Computed values

Within LAK, ordered Sc<sub>0.5</sub>Al<sub>0.5</sub>N (R-3m) (under 12 GPa) is found to have a calculated bandgap energy of 1.30 eV.
In the lab, unstrained InCuO2 (R-3m) shows a volume of 13.60 Å³/atom (diffraction). Within DFT (r2SCAN), delafossite InCuO<sub>2</sub> (R-3m) (uniaxial [0001] strain of +0.5%) is found to have a cell volume per atom of 13.8 A^3/atom.
Within hybrid DFT (HSE06), K2SrCd2S4 (C2/m) is found to have a lowest optical-branch frequency at the BZ center (negative for an imaginary mode) of 45.50 1/cm.
Within hybrid DFT (HSE06), SiSn3O8 (C2/m) is found to have a calculated bandgap energy of 3.20 eV.
the Ti-W compound TiW<sub>3</sub> (Immm) was studied in EAM (force field), where its cell volume per atom equals 16.3 A^3/atom.
the cobalt hafnium zirconium silicide Co<sub>4</sub>HfZrSi<sub>4</sub> (Cmmm) was studied in MACE-MPA-0 (machine-learned potential), where its cell volume per atom equals 13.5 A^3/atom.
the barium calcium hafnium oxide Ba<sub>4</sub>Ca<sub>2</sub>HfO<sub>8</sub> (I4/mmm) was studied in hybrid DFT (HSE06) (remark: doubtful: the cell and its end members may not have kept one structure), where its ΔH<sub>mix</sub> relative to Ba<sub>6</sub>HfO<sub>8</sub> (Fm-3m) and Ca<sub>6</sub>HfO<sub>8</sub> (Fm-3m) equals 113.3 meV atom⁻¹.
Within vdW-DF-cx, the sodium rubidium selenide NaRbSe (P4/nmm) is found to have a cell volume per atom of 33.0 A^3/atom.
the Ru-Ga compound RuGa<sub>2</sub> (Fddd) (under 4.5 GPa) was studied in DFT (r2SCAN) (remark: without LO-TO splitting), where its highest phonon wavenumber at q = 0 (without LO–TO splitting) equals 304 1/cm.
MoW<sub>3</sub>S<sub>5</sub>Se<sub>3</sub> (P3m1) was studied in HSE06+D3(BJ), where its calculated minimum direct band gap equals 1.743 eV.
Within DFT (PBEsol), V2B3 (Cmcm) (-1% biaxial strain in the (001) plane) is found to have a calculated bandgap energy of 0.00 eV.
Ti3AsN (P63/mmc) was studied in PBEsol+DMFT, where its largest local d moment surviving at long times in the paramagnet equals 0.266 μB, its largest instantaneous d-shell moment m<sub>inst</sub> equals 1.605 μB and its quasiparticle mass enhancement 1/Z equals 1.318.
Within DFT (PBEsol), the lanthanum sodium sulfide LaNaS<sub>2</sub> (R3m) (fixed LaInS<sub>2</sub> cell) (remark: without LO-TO splitting) is found to have a highest phonon wavenumber at q = 0 (without LO–TO splitting) of 233 1/cm.
Within DFT (r2SCAN), the Cd-Zn-Sn compound Cd<sub>3</sub>Zn<sub>2</sub>Sn (P4/mmm) is found to have an electronic density of states near the Fermi level (within about 0.4 eV) of 0.327 states/eV per atom and a highest phonon frequency at q = 0 for the cell used in the calculation of 133.8 1/cm.
Within DFT (PBEsol), the calcium ruthenium platinum silicide CaRuPtSi<sub>2</sub> (I-4m2) is found to have a stiffness matrix element C33 of 223.8 GPa, a stiffness matrix element C44 of 78.14 GPa, a Voigt-Reuss-Hill Poisson ratio ν<sub>VRH</sub> of 0.245, a speed of sound (longitudinal, polycrystalline) of 5.728 km/s, a transverse wave speed c<sub>T</sub> in a polycrystalline solid of 3.330 km/s and an elastic-constant Debye temperature T<sub>D</sub> of 431.3 K.
the Cs-Na-Au-Bi compound CsNa<sub>2</sub>Au<sub>3</sub>Bi<sub>2</sub> (R-3m) was studied in AM05, where its cell volume per atom equals 28.9 A^3/atom.
the copper tin bromide Cu<sub>2</sub>SnBr<sub>6</sub> (R-3) was studied in r2SCAN+D3(BJ)-ATM, where its conduction-band effective mass equals 0.23 m₀.
Within DFT (PBEsol), LaLuCu2O2Te2 (P4mm) is found to have an incompressibility of 81 GPa.
Within Stillinger-Weber (force field), Hg<sub>6</sub>S<sub>3</sub>Se<sub>2</sub>Te (P3m1) is found to have an incompressibility of 56 GPa.
Within PET-MAD-S 1.6 (machine-learned potential), the Fe-Ru-Ga compound FeRu<sub>3</sub>Ga<sub>12</sub> (Amm2) (remark: without LO-TO splitting) is found to have a highest phonon wavenumber at q = 0 (without LO–TO splitting) of 308 1/cm.
Ge3O4 (P21/c) (+0.75% uniaxial strain along [001]) was studied in r2SCAN+rVV10, where its cell volume per atom equals 12.8 A^3/atom.
Within DFT (PBEsol), CGe<sub>9</sub>Si<sub>2</sub> (P3m1) is found to have a ΔH<sub>f</sub> of 0.25 eV per atom.
Measurements on unstrained SiC (21R, R3m) find a band gap of 2.86 eV (exciton energy gap, at 4.2 or 6 K). Within rVV10, 21R-SiC (R3m) (+3.6% uniaxial strain along [1-100]) is found to have a calculated bandgap energy of 1.79 eV.
the indium cadmium fluoride In<sub>2</sub>CdF<sub>4</sub> (I4/mmm) was studied in DFT-LDA, where its cell volume per atom equals 15.5 A^3/atom.
RbCdInBr6 (P312) was studied in optPBE-vdW, where its ΔH<sub>f</sub> equals -1.33 eV per atom.
Within HSE12, ordered In<sub>0.25</sub>Al<sub>0.75</sub>N (Amm2) is found to have a calculated minimum direct band gap of 3.564 eV.
Within DFT (PBEsol), the lithium tantalum oxide Li<sub>7</sub>TaO<sub>6</sub> (R3) (-2.4% (0001) biaxial strain) is found to have a lowest optical-branch frequency at the BZ center (negative for an imaginary mode) of 194.9 1/cm, an orientationally averaged electronic relative permittivity ε<sub>r</sub>,∞ of 3.497, an isotropically averaged refractive index n(λ → ∞) of 1.870 and a Δn (n<sub>e</sub> − n<sub>o</sub>) of 0.069.
Within PET-OMAD-S (machine-learned potential), the scandium aluminum nitride ScAl<sub>5</sub>N<sub>6</sub> (P3m1) (+3% biaxial strain in (0001), no Poisson relaxation) is found to have a strain energy of 26.17 meV atom⁻¹ and an average in-plane normal stress (+ tensile, − compressive) of 11.85 GPa.
the copper silver tin telluride CuAg<sub>2</sub>SnTe<sub>4</sub> (I-42m) was studied in DFT-LDA, where its electronic density of states near the Fermi level (within about 0.2 eV) equals 0.490 states/eV per atom.
Within DFT (r2SCAN), the scandium silver gallium sulfide ScAg<sub>2</sub>GaS<sub>4</sub> (I-4) is found to have a ΔH<sub>f</sub> of -0.98 eV per atom.
Ru3Pt2Ni (P4/mmm) (+0.75% biaxial strain in the (100) plane) was studied in MACE-MPA-0 (machine-learned potential), where its cell volume per atom equals 14.1 A^3/atom.
3R-MoSe<sub>2</sub> (uniaxial [1-100] strain of +0.5%) was studied in optB86b-vdW, where its strain energy equals 0.227 meV atom⁻¹ and its σ<sub>uniaxial</sub> (tensile > 0) equals 0.799 GPa.